We ran r²SCAN+U and HSE06 on monoclinic AgCr<sub>3</sub>O<sub>8</sub> (C2/m, No. 12) and found that its static permittivity is 8.5.
In the lab, Hf0.5Zr0.5O2 (orthorhombic Pca2_1 (ferroelectric), Pca21) shows a static permittivity of 32 (film, 10 nm, 300 K, capacitance-electric field measurement). We ran r2SCAN on tetragonal HfO<sub>4</sub>Zr (I4<sub>1</sub>md, No. 109) and found that its static permittivity is 30.3.
When orthorhombic Cs<sub>2</sub>Pt<sub>3</sub>S<sub>4</sub> (Fmmm, No. 69) is calculated with r²SCAN and r²SCAN+rVV10, the static permittivity is 8.4.
We ran r2SCAN on cubic La<sub>2</sub>O<sub>4</sub>Sr (Fd-3m, No. 227) and found that its static permittivity is 16.8.